Computed values

Within PBEsol, Cd6HgSeTe6 (Cm, No. 8) (remark: doubtful: the gap is so narrow that the bands may be inverted) is found to have a hole effective mass (harmonic mean over directions) of 0.062 m₀.

BaSrHfNbO6 (F-43m) was studied in SevenNet-l3i5 (machine-learned potential), where its atomic volume equals 14 A^3/atom.

Within revPBE, L12 Pt3In is found to have a density of states within about 0.2 eV of the Fermi energy of 0.767 states/eV per atom and an average Fermi velocity of 3.899 10⁵ m/s.

gamma-TiH (P4_2/mmc, No. 131) was studied in LDA, where its density of states within about 0.2 eV of the Fermi energy equals 0.593 states/eV per atom and its average Fermi velocity equals 2.571 10⁵ m/s.

Within PBEsol, MnSe (P6_3/mmc, No. 194) (cell parameters taken from NiSe) is found to have a mean NN distance of 2.463 Å and an average distance from the Mn site to its 8 nearest neighbors of 2.485 Å.

A 2D sheet of PbBi2Se4 was studied in HSE06@PBE, where its calculated electronic band gap equals 1.3 eV.

ordered PbS0.75Se0.25 (Cmmm, No. 65) was studied in PET-OMat-S (machine-learned potential), where its ΔHf equals -0.6 eV atom⁻¹.

α-quartz SiO2 (biaxial ε∥ = +2%, (0001) plane) was studied in PBE, where its atomic volume equals 14 A^3/atom. When unstrained SiO2 (P3221) is measured, the volume is 12.55 Å³/atom (diffraction).

Within GFN1-xTB (tight binding), PbTe (P6_3/mmc, No. 194) is found to have an E − E_rocksalt of 137.7 meV atom⁻¹.

Ca2AuAs (Fm-3m, No. 225) (biaxial ε∥ = -1.5%, (110) plane) was studied in PBEsol, where its total energy per atom referenced to zero strain equals 3.922 meV atom⁻¹ and its mean in-plane stress (negative in compression) equals -1.832 GPa.

TaNbP2 (Pmm2) (Pmm2 order with 38% unlike pairs) was studied in r2SCAN, where its ΔHf equals -1.1 eV atom⁻¹.

Within LDA, B2AlAsSb2 (P3m1, No. 156) is found to have an atomic volume of 19 A^3/atom.

Within BLYP, ordered Zr0.5Ti0.5O2 (P2/c, No. 13) (biaxial ε∥ = -1%, (010) plane) is found to have an electron effective mass of 0.68 m₀.

KBiHf2O6 (Fm-3m, No. 225) was studied in r²SCAN+SOC, where its atomic volume equals 14 A^3/atom.

ordered InTe0.5S0.5 (Fmmm, No. 69) was studied in r2SCAN, where its calculated electronic band gap equals 0.2 eV.

cubic perovskite BaFeO3 (ferromagnetic) was studied in PBE, where its ΔHf equals -1.9 eV atom⁻¹.

Within PBEsol, La2NiP2Se (P-6m2, No. 187) is found to have a calculated density of 4.476 g/cc, a mean NN distance of 2.519 Å, a unit-cell parameter a of 4.425 Å, a c-axis lattice parameter of 10.44 Å and an average distance from the Ni site to its 2 nearest neighbors of 2.094 Å.

Within LDA, GaS (R-3m, No. 166) (biaxial ε∥ = +1.2%, (0001) plane) is found to have a hole effective mass (harmonic mean over directions) of 0.330 m₀, a total energy per atom referenced to zero strain of 2.605 meV atom⁻¹ and a mean in-plane stress (negative in compression) of 1.648 GPa.

Ti2HfO5 (Cm) was studied in LDA (remark: doubtful: it includes the strain energy of another functional's geometry), where its ΔHf equals -3.4 eV atom⁻¹.

rock-salt GeC (Fm-3m, No. 225) (biaxial ε∥ = -1.5%, (001) plane) was studied in PBEsol, where its lowest optical-branch frequency at the BZ center (negative for an imaginary mode) equals -113.6 cm-1.

AuGaO2 (P4mm) was studied in r2SCAN (remark: doubtful: it includes the strain energy of another functional's geometry), where its ΔHf equals -0.5 eV atom⁻¹.

Al3BN4 (Pm) was studied in PBE, where its calculated lowest direct bandgap equals 4.329 eV.

YGaN2 (P3m1, No. 156) was studied in PBE, where its hole effective mass (harmonic mean over directions) equals 3.579 m₀.

ScGaO3 (C2/m, No. 12) was studied in GLLB-SC, where its electron effective mass equals 0.47 m₀.

In3AlAs4 (R3m) (-0.8% biaxial strain in the (0001) plane) was studied in PBEsol, where its strain perpendicular to the (0001) plane equals 0.471 %.

ZrTi3Si8 (Amm2) (+1.5% uniaxial strain along [100], other dimensions held) was studied in PET-MAD-S 1.6 (machine-learned potential), where its total energy per atom referenced to zero strain equals 2.634 meV atom⁻¹ and its stress along the uniaxial loading direction (positive for tension) equals 3.796 GPa.

Within PBE, sperrylite (PtAs2) (remark: without LO-TO splitting) is found to have a highest phonon wavenumber at q = 0 (without LO–TO splitting) of 271 cm-1.

Within PET-OMAD-S (machine-learned potential), Ge3SnS2Te2 (P4/mmm, No. 123) is found to have an atomic volume of 24 A^3/atom.

Ca2OsO4 (Cmce, No. 64) was studied in MACE-MPA-0 (machine-learned potential) (remark: without LO-TO splitting), where its highest phonon wavenumber at q = 0 (without LO–TO splitting) equals 711 cm-1.

Cd3Hg3S4Se2 (Cm, No. 8) was studied in Stillinger-Weber (force field), where its G_Hill equals 29.46 GPa and its isotropic Young's modulus in the Voigt–Reuss–Hill (VRH) scheme equals 76.03 GPa.

CuTaS3 (Amm2, No. 38) was studied in PBE (remark: doubtful: it includes the strain energy of another functional's geometry), where its ΔHf equals -0.4 eV atom⁻¹.

Ba3Sr3Ge2S2 (P-4m2, No. 115) was studied in PBEsol, where its ΔHf equals -0.9 eV atom⁻¹.